HSE06@PBE gives SiGe (010) (space group Imm2) (5.9 Å layer with hydrogen surface passivation) a calculated Eg of 2.1 eV. Measurements on Si0.5Ge0.5 (alloy, amorphous) find an optical gap of 1.45 eV (film, hydrogenated a-Si,Ge:H, about 50 at.% Ge, glow discharge, Tauc plot).

HSE06 hybrid DFT gives Ca2SeTe (11-20) (space group R-3m) (6.5-Å-thick slab) a conduction band minimum below the vacuum level of 2.7 eV.

GGA-PBEsol gives cadmium at the indium position (CdIn) in a sheet of InGaO2 (25% Cd doping) (remark: doubtful) a total spin moment per cell of 0.126 μB and a maximum local spin moment of 0.029 μB.

GGA-PBE predicts that Ge substituting for As (site 1 of 2) in Ga2NAs (space group P3m1) (25% Ge) has a lattice parameter along the a axis of 3.599 angstrom, a c of 12.27 angstrom, an average bond length at the dopant site (4 nearest neighbors) of 2.457 angstrom and a change in cell volume per atom of -0.904 %.

GGA-PBE gives the (010) surface of WP2 (space group Cmc21) (11.1 Å film) a surface energy of 1.4 J m-2.

MS2 gives CuPt-ordered GaAlAs2 (11-20) (8.0-Å-thick slab) a VBM depth below vacuum of 5.4 eV.

r2SCAN meta-GGA gives the neutral yttrium vacancy (VY) (site 1 of 2) in Y2TaNbO8 (space group C2) (cell size N_atoms = 24) a calculated largest Eg near the Fermi energy of 2.525 eV and a calculated occupied-unoccupied gap of 0.235 eV.

PET-OMat-S (machine-learned potential) predicts that In2O3 (space group Pbcn) has a cell volume per atom of 13 Å^3/atom. In the lab, In2O3 (R-3c) shows a volume of 12.61 Å³/atom (diffraction).

revPBE predicts that ZrTiCoSi2 (space group I-4m2) has an electronic density of states near the Fermi level (within about 0.2 eV) of 0.869 states/eV per atom, a degree of spin polarisation around EF of 39.68 % and a maximum local spin moment of 0.709 μB.

GGA-PBEsol predicts that neutral antisite aluminum on the phosphorus sublattice (AlP) in GaAl2PAs2 (space group P3m1) (cell size N_atoms = 24) (remark: doubtful) has a calculated largest Eg near the Fermi energy of 0.210 eV.

r2SCAN meta-GGA gives a 2D slab of antimony trisulfide (space group C2/m) (2-layer-thick film) a conduction band minimum below the vacuum level of 4.8 eV.

GGA-PBEsol predicts that GeSb2Se4 (11-20) (space group R-3m) (9.6-Å-thick slab) has an average nearest-neighbor distance of 2.543 angstrom, a film thickness t from the outermost nuclear positions of 8.350 angstrom and a minimum distance between any two atoms of 2.339 angstrom.

GGA-PBEsol gives M'-YTaO4 (space group P2/c) a cell volume per atom of 12 Å^3/atom. Experiment gives it a volume of 12.21 Å³/atom (diffraction).

WC predicts that ZrMoWN3 (space group Cmc2_1) has an electronic density of states near the Fermi level (within about 0.4 eV) of 0.302 states/eV per atom.

GGA-PBEsol gives Ti2NbN3 (space group I4/mmm) a cell volume per atom of 10 Å^3/atom.

PET-MAD-S 1.6 (machine-learned potential) predicts that C2Si (11-20) (space group P3m1) (7.3-Å-thick slab) has a surface energy of 2.3 J m-2.

PBE+D3(BJ) predicts that the neutral aluminum vacancy (VAl) (site 1 of 3) in GaAl5As6 (space group Pmm2) (pure-element reservoirs, 24-atom supercell) (remark: doubtful: it includes the strain energy of another functional's geometry) has a formation energy of 3.9 eV.

DFT-LDA predicts that a sheet of TiPS3 (space group R-3) (2 layers) (remark: doubtful: it includes the strain energy of another functional's geometry) has a cleavage energy Ecl of 0.3 J m-2.

LAK gives AlBN2 (11-20) (space group P3m1) (4.3-Å-thick slab) a calculated lowest direct bandgap of 2.402 eV.

PBE+D3(BJ) gives a 2D slab of Cd2ZnCl6 (space group C2/m) (2-layer-thick film) (remark: doubtful) a hole effective mass (harmonic mean over directions) of 1.574 m0.

r2SCAN meta-GGA gives zinc-blende mercury selenide (110) (space group F-43m) (4.3-Å-thick slab) a surface energy of 0.1 J m-2.

GGA-PBEsol gives iron at the zinc position (FeZn) (site 1 of 2) in MgZn4O5 (space group Imm2) (12.5% Fe doping) a lattice parameter along the a axis of 3.241 angstrom, a length of lattice vector b of 16.16 angstrom, a c of 4.528 angstrom, an average bond length at the dopant site (4 nearest neighbors) of 1.951 angstrom and a change in cell volume per atom of 0.522 %.

GFN1-xTB (tight binding) gives the neutral sulfur vacancy (VS) (site 1 of 2) in Pt5S2Se8 (space group P1) (cell size N_atoms = 30) an electronic density of states near the Fermi level (within about 0.4 eV) of 0.378 states/eV per atom.

DFT-LDA predicts that BaSr3F8 (space group Pm-3m) has a hole effective mass (harmonic mean over directions) of 2.589 m0, a Voigt–Reuss–Hill shear modulus of 36.01 GPa, an aggregate Young's modulus Y (VRH) of 94.70 GPa, a frequency of the highest optical mode at Γ in the computed cell of 373.3 cm-1, an isotropic Poisson ratio (VRH) of 0.315 and a polycrystalline P-wave velocity of 5.291 km/s.